Calculated properties

Compound & Symmetry & Case & Method & Remark & Result & measured \\
\hline
CaCu4P2 & R-3m & +1% biaxial strain in the (0001) plane & HISS & - & average volume per atom 15.2 Å³ per atom & - \\
Cs$_{2}$CaThSe$_{4}$ & P2/m & - & PET-MAD-S 1.6+D3(BJ) (machine-learned potential) & - & K$_{0}$ 34 GPa & - \\
Pb$_{6}$SSe$_{5}$ & C2/m & - & HISS & - & calculated E$_{g}$^dir 0.900 eV; VRH shear modulus G 32.16 GPa; E$_{Hill}$ 80.76 GPa; Poisson's ratio from the Hill-averaged bulk and shear moduli 0.256; longitudinal wave speed c$_{L}$ in a polycrystal 3.484 km s⁻¹; transverse wave speed c$_{T}$ in a polycrystalline solid 1.996 km s⁻¹ & - \\
Ga$_{4}$GeAs$_{2}$Se & I-42m & - & r²SCAN & - & mass density 5.182 g/cc; mean NN distance 2.443 Å; a-axis lattice constant 5.696 Å; c 11.46 Å; average of the 4 shortest interatomic distances from the As site 2.461 Å & - \\
CsRb$_{2}$ReO$_{4}$ & I-4 & +0.8% isotropic strain within the (001) plane & GGA-PBEsol & - & calculated electronic band gap 1.96 eV & - \\
IrAgTe4 & P2/m & at 1 GPa & HSE & - & average volume per atom 26.3 Å³ per atom & - \\
MnMoF6 & R-3 & - & r²SCAN & - & average volume per atom 13.8 Å³ per atom & - \\
CaPdRuSi$_{2}$ & F222 & - & rev-vdW-DF2 & - & calculated electronic band gap 0.00 eV & - \\
ordered LuAl$_{0.5}$Ga$_{0.5}$N$_{2}$ & C2/m & constrained to the Sc$_{2}$AlGaN$_{4}$ lattice & GGA-PBEsol & without LO-TO splitting & highest Γ-point phonon frequency 705 cm-1 & - \\
orthorhombic PdSi & - & - & r²SCAN & - & average volume per atom 14.8 Å³ per atom & volume 14.51 Å³/atom (diffraction) \\
InGeTe$_{2}$ & R-3m & uniaxial strain ∥ [1-100]: +1%, transverse dimensions constant & r²SCAN & without LO-TO splitting & highest Γ-point phonon frequency 143 cm-1 & - \\
ordered LuHf$_{0.5}$Zr$_{0.5}$NO$_{2}$ & C2 & - & GGA-PBEsol & - & low-frequency dielectric constant 37.3 & - \\
Rb3K3TeS2Se3 & R3 & +1.5% uniaxial strain along [1-100], other dimensions held & HSE & - & mean NN distance 2.880 Å; shortest Rb nearest-neighbour distance 3.529 Å; longest Rb bond length in the first coordination shell 4.506 Å & - \\
ordered Cd$_{0.2}$Hg$_{0.8}$Se$_{0.6}$Te$_{0.4}$ & Imm2 & - & DFT-LDA & doubtful: it includes the strain energy of another functional's geometry & ΔE$_{f}$ -0.20 eV per atom & - \\
AuPd$_{2}$Sn & P4/mmm & - & PET-OMat-S (machine-learned potential) & - & average volume per atom 17.3 Å³ per atom & - \\
Sc2AlN3 & I4/mmm & +2.25% uniaxial strain along [001], other dimensions held & HSE & - & mean NN distance 2.123 Å; shortest Al nearest-neighbour distance 2.105 Å; longest Al bond length in the first coordination shell 2.199 Å & - \\
Mn$_{3}$GaN & Pm-3m & - & AM05 & - & electronic DOS in a window of about ±0.2 eV centered on the Fermi energy 1.016 states/eV per atom; spin polarization near E$_{F}$ -39.17 %; largest atomic spin magnetic moment 2.854 μ_B & ordered moment 2.34 μB (cubic, for Mn, 4.2 K) \\
LaTi$_{2}$InC & P4/mmm & - & PET-OMat-S (machine-learned potential) & - & lowest optical-branch frequency at the BZ center (negative for an imaginary mode) -36.11 cm-1 & - \\
Cs3PS3 & R3m & - & SevenNet-l3i5 (machine-learned potential) & - & VRH shear modulus G 6.02 GPa; E$_{Hill}$ 15.87 GPa; C$_{11}$ 22.22 GPa; C$_{12}$ 7.06 GPa; C$_{13}$ 10.55 GPa; C$_{33}$ 34.88 GPa & - \\
GaAl$_{5}$N$_{5}$As & Cm & - & OFR2 & - & ΔE$_{f}$ -1.04 eV per atom & - \\
B6P2AsSb3 & P3m1 & - & PET-OMat-S (machine-learned potential) & without LO-TO splitting & highest Γ-point phonon frequency 731 cm-1 & - \\
In6NP4As & P3m1 & - & optPBE-vdW & - & C$_{44}$ 24.57 GPa; Poisson's ratio from the Hill-averaged bulk and shear moduli 0.301; estimated Vickers hardness (empirical correlation) 4.068 GPa; longitudinal wave speed c$_{L}$ in a polycrystal 4.393 km s⁻¹; transverse wave speed c$_{T}$ in a polycrystalline solid 2.345 km s⁻¹; Debye temperature (elastic) 265.1 K & - \\
MgGeO$_{3}$ & P2$_{1}$/m & +1.2% isotropic strain within the (001) plane & r2SCAN+D3(BJ) & - & total energy per atom referenced to zero strain 2.833 meV atom⁻¹; average in-plane stress (tensile positive) 3.159 GPa & - \\
MoIrGe & F-43m & on the lattice of TiIrGe & r²SCAN & - & mean NN distance 2.564 Å; average of the 4 shortest interatomic distances from the Mo site 2.564 Å & - \\
Sc2ZrPdPt2 & C2/c & +2% biaxial strain in the (001) plane, other dimensions held & DFT-LDA & - & calculated electronic band gap 0.00 eV & - \\
InGa2AsSb2 & P3m1 & -2.4% biaxial strain in the (0001) plane & SevenNet-0 (machine-learned potential) & - & average volume per atom 29.1 Å³ per atom & - \\
Li$_{2}$MgGeSe$_{3}$S & P1 & - & GGA-PBEsol & doubtful & CBM effective mass 0.67 m0 & - \\
NbMo3 & Immm & - & HSE03 & - & calculated electronic band gap 0.00 eV & - \\
Cd$_{2}$GeO$_{4}$ & C2/m & - & HSE & - & calculated electronic band gap 1.96 eV & Cd2GeO4 (Pnma): band gap 3.15 eV (powder, photoelectrolysis spectra) \\
TaTiZnGa & I-4m2 & - & MS1 & - & ΔE$_{f}$ -0.29 eV per atom & - \\
Cs$_{2}$NaRhI$_{4}$Br$_{2}$ & C2/m & constrained to the Rb$_{2}$NaRhI$_{4}$Br$_{2}$ lattice & r2SCAN+D3(BJ) & - & low-frequency dielectric constant 7.1 & - \\
GaSb$_{3}$Se$_{3}$Te$_{3}$ & Pm & - & r2SCAN+rVV10 & - & average volume per atom 28.8 Å³ per atom & - \\